{"formula": "C2I2O2Ru", "sg": "#2", "xc": "r2SCAN+rVV10", "cell volume per atom [Å3/atom]": 22.9}
{"formula": "Au4BaPt", "sg": "#187", "xc": "r2SCAN meta-GGA", "cell volume per atom [Å3/atom]": 21.5}
{"formula": "Nb3Ru", "sg": "#123", "xc": "r2SCAN meta-GGA", "cell volume per atom [Å3/atom]": 16.8}
{"formula": "Al2CsGa3Se9Te3Zn4", "sg": "#1", "xc": "r2SCAN+rVV10", "cell volume per atom [Å3/atom]": 26.4}
{"formula": "K2Ra2BaO4", "sg": "R-3m", "xc": "HSEsol", "cell volume per atom [Å3/atom]": 21.5}
{"formula": "K2O4Zr", "sg": "#15", "xc": "r2SCAN meta-GGA", "cell volume per atom [Å3/atom]": 16.7}
{"formula": "Na2Ag3MgTe4", "sg": "P-3m1", "xc": "r2SCAN meta-GGA", "cell volume per atom [Å3/atom]": 27.8}
{"formula": "As4GeKLiZn", "sg": "#82", "xc": "r2SCAN+rVV10", "cell volume per atom [Å3/atom]": 26.0}
{"formula": "As4BeSi2Zn", "sg": "#82", "xc": "r2SCAN meta-GGA", "cell volume per atom [Å3/atom]": 20.2}
{"formula": "GeSi8", "sg": "#11", "xc": "r2SCAN+rVV10", "cell volume per atom [Å3/atom]": 20.8}
{"formula": "Cu2GaInS4", "sg": "#121", "xc": "r2SCAN meta-GGA", "cell volume per atom [Å3/atom]": 19.8}
{"formula": "CIn2Nb2", "sg": "#194", "xc": "r2SCAN+rVV10", "cell volume per atom [Å3/atom]": 17.6}
{"formula": "N2PtTh2", "sg": "#164", "xc": "r2SCAN+D4", "cell volume per atom [Å3/atom]": 19.5}
{"formula": "Al3Ba4FN2O17SiSr4Y4", "sg": "#1", "xc": "r2SCAN meta-GGA", "cell volume per atom [Å3/atom]": 14.1}
{"formula": "Mg2N5Zr3", "sg": "#65", "xc": "r2SCAN meta-GGA", "cell volume per atom [Å3/atom]": 11.5}
{"formula": "Ba2YCu2Si2", "sg": "R-3m", "xc": "r2SCAN+rVV10", "cell volume per atom [Å3/atom]": 27.8}
{"formula": "HNb3S6Tl2", "sg": "#193", "xc": "r2SCAN meta-GGA", "cell volume per atom [Å3/atom]": 20.4}
{"formula": "Cs2AgSbBr6 double perovskite", "sg": "Fm-3m", "xc": "r2SCAN+rVV10", "cell volume per atom [Å3/atom]": 34.5}
{"formula": "As2InNaSr2Te", "sg": "#12", "xc": "r2SCAN+rVV10", "cell volume per atom [Å3/atom]": 29.6}
{"formula": "Hf9N16Si8", "sg": "#157", "case": "NSP calculation", "xc": "r2SCAN meta-GGA", "cell volume per atom [Å3/atom]": 12.5}
{"formula": "Mn4VN5", "sg": "P63/mmc", "xc": "r2SCAN meta-GGA", "cell volume per atom [Å3/atom]": 9.0}
{"formula": "AsBMo7O48Si15", "sg": "#1", "xc": "r2SCAN+U", "cell volume per atom [Å3/atom]": 12.0}
{"formula": "ScZrW2MoC5", "sg": "Pmn21", "xc": "r2SCAN meta-GGA", "cell volume per atom [Å3/atom]": 11.1}
{"formula": "B12Ca3Si4", "sg": "#65", "xc": "r2SCAN meta-GGA", "cell volume per atom [Å3/atom]": 12.7}
{"formula": "Ca3Ge3Zn2", "sg": "#63", "xc": "r2SCAN meta-GGA", "cell volume per atom [Å3/atom]": 21.5}
{"formula": "BaCaGa2O7Zn2", "sg": "#33", "xc": "r2SCAN meta-GGA", "cell volume per atom [Å3/atom]": 13.7}
{"formula": "ErHfN2", "sg": "#227", "xc": "r2SCAN meta-GGA", "cell volume per atom [Å3/atom]": 12.6}
{"formula": "Fe4O9Sb2", "sg": "#55", "xc": "r2SCANh", "cell volume per atom [Å3/atom]": 13.3}
{"formula": "C2CoSc", "sg": "#129", "xc": "r2SCAN meta-GGA", "cell volume per atom [Å3/atom]": 10.0}
{"formula": "AsCaCs", "sg": "#129", "xc": "r2SCAN+rVV10", "cell volume per atom [Å3/atom]": 36.3}
{"formula": "HLi5O12W3", "sg": "#2", "xc": "r2SCAN meta-GGA", "cell volume per atom [Å3/atom]": 12.9}
{"formula": "O8W2Zr", "sg": "#11", "xc": "r2SCAN+rVV10", "cell volume per atom [Å3/atom]": 13.6, "lab value": "O8W2Zr (P213): volume = 17.44 Å³/atom (diffraction)"}